Ba7S3F8 (R-3m), (0001) surface, against: CdTe by HSE06, as a correction to r2SCAN+rVV10 => HSE06 depth of the valence band maximum below the vacuum level 5.00 eV, E_vac − E_C (HSE06) 0.52 eV
WMoO6 (001) (No. 14) by HSE06, as a correction to r2SCAN+rVV10 => HSE06 depth of the valence band maximum below the vacuum level 9.45 eV, hybrid-functional (HSE06) electron affinity at the most stable facet 7.17 eV
lithium dichromate (0001) (No. 147) by HSE06, as a correction to r2SCAN+rVV10 => HSE06 depth of the valence band maximum below the vacuum level 10.54 eV, hybrid-functional (HSE06) electron affinity at the most stable facet 7.22 eV
PbF3 (100) (No. 31) by HSE06, as a correction to r2SCAN+rVV10 => HSE06 depth of the valence band maximum below the vacuum level 9.34 eV, hybrid-functional (HSE06) electron affinity at the most stable facet 6.20 eV
NiW2O7 (010) (No. 13) by HSE06, as a correction to r2SCAN+U+rVV10 => HSE06 depth of the valence band maximum below the vacuum level 10.27 eV, hybrid-functional (HSE06) electron affinity at the most stable facet 6.45 eV
RbKBi(BO3)(CO3) (R-3m), (0001) surface, against: Si by HSE06, as a correction to r2SCAN+rVV10 => HSE06 depth of the valence band maximum below the vacuum level 4.45 eV, E_vac − E_C (HSE06) -0.22 eV
InSbO2F4 (100) (No. 14) by HSE06, as a correction to r2SCAN+rVV10 (remark: from the mean of two faces 1.8 eV apart) => HSE06 depth of the valence band maximum below the vacuum level 8.83 eV, hybrid-functional (HSE06) electron affinity at the most stable facet 5.71 eV
N2H8ThW6S20Br14 (P-1), (001) surface by HSE06, as a correction to r2SCAN+rVV10 => HSE06 depth of the valence band maximum below the vacuum level 5.10 eV, E_vac − E_C (HSE06) 2.09 eV
K7BaSbTe3 (101) (No. 71) by HSE06, as a correction to r2SCAN+rVV10 => HSE06 depth of the valence band maximum below the vacuum level 2.71 eV, E_vac − E_C (HSE06) 1.10 eV
MgCdGe2N4 (Pc), (010) surface, against: water by HSE06, as a correction to r2SCAN+rVV10 => HSE06 depth of the valence band maximum below the vacuum level 6.23 eV, E_vac − E_C (HSE06) 3.06 eV
KMg4SbTe3 (0001) (No. 164) by HSE06, as a correction to r2SCAN+rVV10 (remark: about 0.4 eV less on a face of like energy) => HSE06 depth of the valence band maximum below the vacuum level 2.09 eV, E_vac − E_C (HSE06) 0.33 eV
MoTe3O12 (001) (No. 4) by HSE06, as a correction to r2SCAN+rVV10 => HSE06 depth of the valence band maximum below the vacuum level 10.45 eV, hybrid-functional (HSE06) electron affinity at the most stable facet 7.29 eV
Na3Ni2TaO6 (C2/m), (131) surface, against: Si by HSE06, as a correction to r2SCAN+U+rVV10 => HSE06 depth of the valence band maximum below the vacuum level 5.63 eV, E_vac − E_C (HSE06) 0.76 eV
CaCdIn(OH)S3 (0001) (No. 166) by HSE06, as a correction to r2SCAN => HSE06 depth of the valence band maximum below the vacuum level 7.52 eV, E_vac − E_C (HSE06) 5.23 eV
LiAgF6 (R-3), (01-12) surface, atoms: as cut by HSE06, as a correction to r2SCAN+rVV10 => HSE06 depth of the valence band maximum below the vacuum level 11.50 eV, E_vac − E_C (HSE06) 8.14 eV
Ba4Bi2RhIrO10 (001) (No. 5) by HSE06, as a correction to r2SCAN (remark: from the mean of two faces 0.7 eV apart) => HSE06 depth of the valence band maximum below the vacuum level 2.78 eV, E_vac − E_C (HSE06) 1.62 eV
tungsten disulfide (0001) (No. 187), against: water by HSE06, as a correction to r2SCAN+rVV10 => HSE06 depth of the valence band maximum below the vacuum level 5.57 eV, E_vac − E_C (HSE06) 3.80 eV; vs measured: WS2 (R3m): ionisation energy = 5.74 eV (film, 1 layer), electron affinity = 3.62 eV (film, 1 layer, inverse photoemission with UPS)
Zn4(SH)S3Cl (010) (No. 31) by HSE06, as a correction to r2SCAN+rVV10 => HSE06 depth of the valence band maximum below the vacuum level 8.23 eV, hybrid-functional (HSE06) electron affinity at the most stable facet 4.95 eV
mercury(II) metavanadate (010) (No. 68) by HSE06, as a correction to r2SCAN+rVV10 => HSE06 depth of the valence band maximum below the vacuum level 9.16 eV, hybrid-functional (HSE06) electron affinity at the most stable facet 6.72 eV
Cs2LiAgTe2 (P-4m2), (001) surface by HSE06, as a correction to r2SCAN+rVV10 => HSE06 depth of the valence band maximum below the vacuum level 2.28 eV, hybrid-functional (HSE06) electron affinity at the most stable facet 0.16 eV
W3Mo2O15 (010) (No. 9) by HSE06, as a correction to r2SCAN+rVV10 => HSE06 depth of the valence band maximum below the vacuum level 9.67 eV, hybrid-functional (HSE06) electron affinity at the most stable facet 6.10 eV
WMoS4 (Pnma), (001) surface, against: TiO2 by HSE06, with the vacuum from r2SCAN+rVV10 => HSE06 depth of the valence band maximum below the vacuum level 5.60 eV, E_vac − E_C (HSE06) 4.06 eV
GdNb2O6 (112) (No. 2) by HSE06, as a correction to r2SCAN+rVV10 => HSE06 depth of the valence band maximum below the vacuum level 4.17 eV, hybrid-functional (HSE06) electron affinity at the most stable facet 2.75 eV
orthorhombic lanthanum rhodate (201) by HSE06, as a correction to r2SCAN+rVV10 (remark: about 0.4 eV less on a face of like energy) => HSE06 depth of the valence band maximum below the vacuum level 4.68 eV, E_vac − E_C (HSE06) 2.53 eV